{"compound": "scrutinyite (PbO2)", "system": "uniaxial [001] strain of -1.6%", "expt.": "unstrained PbO2 (Pbcn): volume = 13.49 Å³/atom (diffraction)", "method": "DFT-PBEsol", "volume per atom [A^3/atom]": 13.6}